Simulation summary

According to r²SCAN, rhombohedral Pt$_3$Pd$_5$ (#166) has a phonon resistivity ρ$_{ph}$ perpendicular to c at room temperature of 11.54 μΩ cm, a phonon-limited electrical resistivity ρ$_c$ at room temperature of 11.87 μΩ cm, a dimensionless electron–phonon coupling λ$_{el}$-ph of 0.420 and an electron mean free path λ (300 K) of 5.881 nm.

At the GGA-PBEsol level, tetragonal YRu$_2$P$_2$ (#139) shows a room-temperature resistivity of 17.7 μΩ cm.

At the LDA level, trigonal CaPtWO$_6$ (#149) shows a volume per atom of 12.5 Å³/atom.

At the GGA-PBEsol level, tetragonal K$_2$Cd$_2$F$_4$BrCl (#107) shows a min. optical phonon freq. at Γ (imag. as negative) of 60.79 cm^-1, a relative permittivity ε$_r$ (electronic contribution, averaged over directions) of 2.623, a directionally averaged long-wavelength refractive index of 1.619 and a refractive index difference n$_e$ − n$_o$ of 0.082.

According to HSE06, monoclinic CuPb$_2$As$_3$ (#9) (-1.5% biaxial strain in the (010) plane) has a density of states within about 0.4 eV of the Fermi energy of 0.109 states/eV per atom, a strain energy of 3.997 meV per atom and an average in-plane normal stress (+ tensile, − compressive) of -1.520 GPa.

According to optB88-vdW, Al5P4As (Imm2) has a direction-averaged hole mass m$_h$ (harmonic mean) of 0.446 m₀.

According to RPA@r2SCAN, orthorhombic ZrTiN (#65) has a heat of formation of -1.28 eV per atom.

According to PET-OMAD-S (machine-learned potential), Mg4AsSe2Cl (I4/mmm) has a heat of formation of -1.14 eV per atom.

According to r²SCAN, Ti6WMoC4 (R3m) has a density of states within about 0.4 eV of the Fermi energy of 0.715 states/eV per atom.

At the PET-MAD-S 1.6 (machine-learned potential) level, KCa2InI6 (R3) shows a volume per atom of 43.7 Å³/atom.

According to GGA-PBEsol, tetragonal ordered Cd$_{0.25}$Hg$_{0.75}$S (#121) (remark: without LO-TO splitting) has a maximum zone-center phonon frequency (no LO-TO splitting) of 282 cm^-1.

According to PET-OMat-S (machine-learned potential), cubic RuNiZnGa (#216) has a Voigt–Reuss–Hill shear modulus of 68.90 GPa, a modulus of elasticity (Hill average) of 182.6 GPa, a C11 of 231.9 GPa, a C12 of 144.9 GPa, a C44 of 93.80 GPa and a ν$_{VRH}$ of 0.325.

At the PET-OMat-S (machine-learned potential) level, monoclinic Ca$_4$Au$_2$BiP (#10) shows a min. optical phonon freq. at Γ (imag. as negative) of 34.02 cm^-1.

According to WC, B2 IrAl (#221) has a volume per atom of 13.5 Å³/atom.

At the PBEsol+DMFT level, tetragonal NbZn$_3$Pt$_4$ (#139) shows a largest persistent d-electron local moment in the paramagnet of 0.318 μB, a largest instantaneous d-shell magnetic moment of 1.720 μB and a quasiparticle mass enhancement of 1.119.

At the PBEsol+U level, delafossite ScCuO$_2$ (#166) shows a calculated E$_g$^dir of 2.620 eV. In the lab, it shows an optical gap of 3.88 eV (3-layer polytype, powder, UV-vis absorption spectra).

According to GGA-PBEsol, orthorhombic Rb$_2$PdSSe (#44) has an incompressibility of 32 GPa.

According to TASK, RbLiCaSe2 (I-4m2, no. 119) has an electron effective mass m* of 0.78 m₀.

At the HSE06 level, rhombohedral In$_5$Al$_2$As$_4$P$_3$ (#160) (+6.75% shear strain between [1-100] and [0001]) shows a calculated band gap E$_g$ of 0.98 eV.

At the r²SCAN level, tetragonal TaOsRh$_2$ (#123) shows a heat of formation of -0.46 eV per atom.

At the r²SCAN level, triclinic TaP$_2$ (#2) shows a volume per atom of 15.9 Å³/atom.

At the r²SCAN level, monoclinic Y$_2$ScCu$_2$AgO$_6$ (#5) shows a heat of formation of -2.54 eV per atom.

According to GGA-PBEsol, orthorhombic Nb$_5$Mo (#65) has a volume per atom of 17.1 Å³/atom.

At the r²SCAN level, cubic ordered Na$_{0.5}$K$_{0.5}$In$_{0.5}$Ga$_{0.5}$F$_3$ (#216) (+4.5% shear strain between [001] and [110]) shows a min. optical phonon freq. at Γ (imag. as negative) of 29.50 cm^-1.

According to GGA-PBEsol, tetragonal ordered Mo$_2$Si$_{0.25}$Ge$_{0.75}$ (#89) (remark: without LO-TO splitting) has a maximum zone-center phonon frequency (no LO-TO splitting) of 426 cm^-1.

According to SCAN, Mg4AuIn (I422) has a density of states within about 0.2 eV of the Fermi energy of 0.335 states/eV per atom.

According to HISS, tetragonal Mg$_4$O$_3$S (#121) (at 12 GPa) has a calculated E$_g$^dir of 6.433 eV.

According to LDA, monoclinic LiYCl$_4$ (#12) (-1% uniaxial strain along [010]) has a calculated E$_g$^dir of 3.687 eV.

At the r²SCAN level, In5GaAsPSb4 (Cm) (+0.5% uniaxial strain along [100]) (remark: without LO-TO splitting) shows a maximum zone-center phonon frequency (no LO-TO splitting) of 294 cm^-1.

At the OFR2 level, rhombohedral Pb$_2$CdSnSe$_4$ (#160) shows an electron effective mass m* of 0.14 m₀.

According to CHGNet 0.3.0 (machine-learned potential), rhombohedral Ga$_5$N$_3$As$_2$ (#160) (remark: doubtful: it relaxed to a cell whose proportions differ from the given one's by over 8%) has a min. optical phonon freq. at Γ (imag. as negative) of 34.72 cm^-1.

According to revTPSS, SbScF6 (R-3) (remark: doubtful: it includes the strain energy of another functional's geometry) has a heat of formation of -3.06 eV per atom.